{"compound": "Bi₂Fe₂Ni₂O₉", "space_group": "No. 14", "method": "PBE+U", "largest spin moment on one atom [μB]": 4.270}
{"compound": "Li₂IrO₃", "space_group": "No. 12", "method": "DFT-PBE", "largest spin moment on one atom [μB]": 0.537, "measured": "Li2IrO3 (Fddd): ordered moment = 0.47 μB (for Ir, for a moment that rotates on an ellipse, at 5.6 K, by neutron diffraction, on a powder)"}
{"compound": "CdV₂O₅", "space_group": "No. 59", "method": "DFT-r2SCAN", "largest spin moment on one atom [μB]": 1.010}
{"compound": "ε-Ag₂V₄O₁₁", "method": "PBE+U", "largest spin moment on one atom [μB]": 0.000}